First-principles data

| formula | space group | case | functional | remark | result | lab value |
|---|---|---|---|---|---|---|
| Heusler HfPd$_{2}$Sn | - | - | HISS+SOC | - | calculated bandgap energy 0.00 eV | - |
| ordered Cs$_{0.5}$K$_{1.5}$AuSb | Pm | same cell size and shape as CsK$_{3}$Au$_{2}$As$_{2}$ | DFT (r2SCAN) | without LO-TO splitting | top zone-centre optical mode 195 1/cm | - |
| Ga$_{2}$SiSe | I$\bar{4}$2d | - | PET-OMAD-S+D3(BJ) (machine-learned potential) | - | formation energy -0.19 eV/atom | - |
| Mo$_{4}$InB$_{2}$P | P$\bar{6}$m2 | - | optB88-vdW | - | average DOS within approximately ±0.2 eV of the Fermi level 0.504 states/eV per atom | - |
| ordered Mg$_{0.375}$Zn$_{0.625}$S | P3m1 | - | r²SCAN+D3(BJ)+SOC | - | calculated E$_{g}$ (direct) 2.861 eV | - |
| CaAuZn$_{3}$ intermetallic | I4mm | - | DFT (r2SCAN) | - | ρλ along the c-axis 13.95 10⁻¹⁶ Ω m² | - |
| CaSbN | P2$_{1}$/m | - | PET-OMAD-S (machine-learned potential) | - | average volume per atom 20.1 A^3/atom | - |
| NbRh4Al5 | P4/mmm | - | MACE-MPA-0 (machine-learned potential) | - | formation energy -0.94 eV/atom | - |
| Sc$_{2}$TiPt$_{3}$ intermetallic | Immm | - | DFT (PBEsol) | without LO-TO splitting | top zone-centre optical mode 274 1/cm | - |
| NbAgNi$_{4}$ intermetallic | F$\bar{4}$3m | - | DFT (r2SCAN) | - | maximum phonon frequency at Γ (simulation cell) 400.0 1/cm; Voigt-Reuss-Hill Poisson ratio ν$_{VRH}$ 0.300; longitudinal sound speed in the polycrystalline material 5.986 km/s; S-wave velocity of the polycrystalline material 3.201 km/s; Debye temperature derived from elastic moduli 459.6 K | - |
| Ga$_{2}$AlAsTe$_{3}$ | Cm | - | DFT (r2SCAN) | - | formation energy -0.45 eV/atom | - |
| Ga$_{3}$AlNSb$_{3}$ | Cm | - | DFT (r2SCAN) | - | ρ$_{calc}$ 5.404 g/cm3; average nearest-neighbor distance 2.288 Å; unit-cell parameter a 13.37 Å; length of lattice vector b 4.100 Å; length of lattice vector c 7.023 Å; ∠(a, c) of the conventional cell 100.8 degrees | - |
| YScSe2O6F2 | Pm | - | optB88-vdW | doubtful: it includes the strain energy of another functional's geometry | formation energy -2.51 eV/atom | - |
| Sr$_{2}$AgAuCu$_{2}$Si$_{4}$ | C222 | - | vdW-DF3-opt2 | - | average DOS within approximately ±0.4 eV of the Fermi level 0.325 states/eV per atom | - |
| ordered BaTe$_{0.2}$Se$_{0.8}$ | Immm | - | DFT-LDA | - | calculated bandgap energy 1.66 eV | - |
| gold palladium antimonide AuPdSb | P2$_{1}$3 | - | DFT (r2SCAN) | without LO-TO splitting | top zone-centre optical mode 191 1/cm | - |
| Pb$_{4}$HgTeSe$_{4}$ | I4/m | - | DFT (r2SCAN) | - | average volume per atom 29.4 A^3/atom | - |
| SnSi2 | I-4m2 | at 4 GPa | PET-OMAD-S (machine-learned potential) | - | average volume per atom 23.1 A^3/atom | - |
| ordered In$_{0.25}$Ga$_{0.25}$Al$_{0.5}$N | R$\bar{3}$m | - | WC | - | calculated bandgap energy 2.04 eV | - |
| Rb$_{2}$HOBr | P2$_{1}$/m | - | DFT (r2SCAN) | - | static dielectric constant κ 5.8 | - |
| potassium wolframate (K$_{2}$WO$_{4}$) | I$\bar{4}$2m | - | HSE12 | without LO-TO splitting | top zone-centre optical mode 971 1/cm | K2WO4 (C2/m): highest zone-centre phonon 927 cm⁻¹ (powder, Raman spectroscopy) |
| magnesium peroxide (MgO$_{2}$) | Immm | - | DFT (r2SCAN) | - | average volume per atom 9.5 A^3/atom | - |
| indium (In) | I4/mmm | uniaxially strained by +1.6% along [110], zero transverse strain | vdW-DF2 | - | average DOS within approximately ±0.2 eV of the Fermi level 0.677 states/eV per atom; average Fermi velocity 10.38 10⁵ m/s; polarization-averaged intraband plasma energy 7.819 eV; orientation-averaged ρλ product 9.270 10⁻¹⁶ Ω m² | unstrained In (I4/mmm): plasma energy 10.9 eV (unrestricted Drude plus two-Lorentz fit) |
| Y$_{6}$PdPtAg$_{4}$ intermetallic | I4/mmm | - | DFT (r2SCAN) | - | average volume per atom 22.9 A^3/atom | - |
| 4H-elemental silver | P6$_{3}$/mmc | ε$_{biax}$ = +2% in the (0001) plane | MN12-SX | - | average DOS within approximately ±0.2 eV of the Fermi level 0.242 states/eV per atom; average Fermi velocity 15.52 10⁵ m/s | - |
| Mg$_{2}$Zn$_{4}$S$_{2}$TeSe$_{3}$ | C2 | - | DFT (PBEsol) | - | static dielectric constant κ 9.3 | - |
| Ba4N2HBr | R-3m | -1.5% biaxial strain in the (0001) plane | DFT-LDA | - | calculated E$_{g}$ (direct) 1.069 eV | - |
| NbVRuC | P-6m2 | - | PET-OMAD-S (machine-learned potential) | - | C44 44.20 GPa; Voigt-Reuss-Hill Poisson ratio ν$_{VRH}$ 0.350; longitudinal sound speed in the polycrystalline material 6.457 km/s; S-wave velocity of the polycrystalline material 3.100 km/s; Debye temperature derived from elastic moduli 449.3 K | - |
| Al6WO12 | R-3 | at 6 GPa | MACE-MPA-0 (machine-learned potential) | - | average volume per atom 9.1 A^3/atom | - |
| scandium gallium oxide Sc$_{3}$GaO$_{6}$ | R$\bar{3}$ | - | HLE16 | - | mean high-frequency relative permittivity 4.214; n$_{∞}$ (orientational average) 2.053; birefringence Δn (n$_{e}$ − n$_{o}$) -0.024 | - |
| Ta$_{4}$Mo$_{3}$Pt intermetallic | Pmmm | - | SCAN+rVV10 | - | calculated bandgap energy 0.00 eV | - |
| Ir4PdAuZn6 | I4/mmm | - | optB88-vdW | - | average DOS within approximately ±0.4 eV of the Fermi level 0.461 states/eV per atom | - |